Q: What does DFT-PBEsol give for fergusonite lanthanum orthoniobate (-1.5% (001) biaxial strain)?
A: The volume is 13 Å³ per atom.
Experiment gives unstrained LaNbO4 (C2/c) a volume of 13.85 Å³/atom (diffraction).

Q: What does SCAN give for CoFe (space group Cmmm, #65) (under uniaxial strain of +1% in the [001] direction)?
A: The volume is 11 Å³ per atom.
Experimentally, unstrained CoFe (Pm-3m) has a volume of 11.66 Å³/atom (diffraction).

Q: What does DFT-PBEsol give for NbWMo2 (space group Pm, #6)?
A: The volume is 16 Å³ per atom.

Task: estimate the vdW-DF-cx result for VTi3Si2Ge2 (space group Pm, #6) (-1.2% (010) biaxial strain).
Answer: volume 15 Å³ per atom

Task: estimate the DFT (LDA) result for W2Mo2S3Se5 (space group P3m1, #156).
Answer: volume 19 Å³ per atom

Q: What does DFT-PBEsol give for LaPt3B (space group P6/mmm)?
A: The volume is 16 Å³ per atom.

Q: What does PET-OMat-S (machine-learned potential) give for Mn3Fe5 (space group Cmm2, #35) (at 9 GPa)?
A: The volume is 11 Å³ per atom.

Q: What does rVV10 give for NbWS4 (space group P-6m2, #187)?
A: The volume is 19 Å³ per atom.

Q: What does DFT (LDA) give for ordered Ge0.5Si0.5O2 (space group Pmn21, #31)?
A: The volume is 8 Å³ per atom.

Task: estimate the PBEsol+D3(BJ) result for wurtzite InP (space group P63mc).
Answer: volume 25 Å³ per atom
In the lab, InP (F-43m) shows a volume of 25.41 Å³/atom (diffraction).

Q: What does SevenNet-0 (machine-learned potential) give for GaAlNAs (space group P3m1) (-1% biaxial strain in the (0001) plane)?
A: The volume is 17 Å³ per atom.

Q: What does DFT-PBEsol give for SnO2 (tin(IV) oxide) (space group P213, #198)?
A: The volume is 21 Å³ per atom.
When SnO2 (P42/mnm) is measured, the volume is 11.91 Å³/atom (diffraction).

Q: What does DFT-PBEsol give for NaLiCu2O2 (space group Immm, #71)?
A: The volume is 13 Å³ per atom.

Q: What does SevenNet-l3i5 (machine-learned potential) give for La2Ti2O5Se (space group P4/mmm, #123)?
A: The volume is 15 Å³ per atom.

Q: What does PET-MAD-S 1.6 (machine-learned potential) give for MgPdTe4 (space group P21/c, #14) (-0.5% (010) biaxial strain)?
A: The volume is 27 Å³ per atom.

Task: estimate the DFT-PBE result for Hf3Pt (space group P63/mmc, #194) (at 2.5 GPa).
Answer: volume 20 Å³ per atom